hexagonal Cu2Ni3Y (space group P6/mmm, No. 191), -0.75% equibiaxial strain in (0001) by DFT-HSE06 => average volume per atom 14 Å^3/atom
Rb2ScAgCl6 (space group Fm-3m) by SCAN0 => average volume per atom 28 Å^3/atom
monoclinic Zn3CdSe3Te (space group Cm, No. 8) by DFT-PBEsol => average volume per atom 25 Å^3/atom
hexagonal GaInNb4C2 (space group P-6m2, No. 187) by DFT-PBEsol => average volume per atom 15 Å^3/atom
trigonal Mg3Sb2 (space group P-3m1, No. 164) by PET-OMat-S (machine-learned potential) => average volume per atom 27 Å^3/atom [measured: volume 26.18 Å³/atom (diffraction)]
MgTe (space group R-3m) by r2SCAN+rVV10 => average volume per atom 33 Å^3/atom [measured: MgTe (P63mc): volume 32.42 Å³/atom (diffraction)]
BaMg2O3 (space group Immm) by DFT-PBEsol => average volume per atom 13 Å^3/atom
SnGe3C2 (space group P3m1), at 2.5 GPa by r2SCAN-L => average volume per atom 17 Å^3/atom
orthorhombic Co2Y2SiGe (space group Imma, No. 74) by r2SCAN+rVV10 => average volume per atom 17 Å^3/atom
GaAl3P3Sb (space group Pmm2) by WC => average volume per atom 22 Å^3/atom
trigonal Al2Ga3Y (space group P-3m1, No. 164) by DFT-PBEsol => average volume per atom 18 Å^3/atom
TiNb2Ta2N5 (space group P3m1) by PET-OMAD-S (machine-learned potential) => average volume per atom 10 Å^3/atom
orthorhombic CuRu4Ta3 (space group Pmmm, No. 47), under uniaxial strain of +1.5% in the [001] direction by r2SCAN+SOC => average volume per atom 15 Å^3/atom
tetragonal PdPt2Y (space group P4/mmm, No. 123) by PET-OMat-S (machine-learned potential) => average volume per atom 17 Å^3/atom
monoclinic SnCu2ZnTe3Se (space group Cm, No. 8) by HSEsol => average volume per atom 27 Å^3/atom
Ga6PN3Sb2 (space group Cm) by DFT-PBEsol => average volume per atom 19 Å^3/atom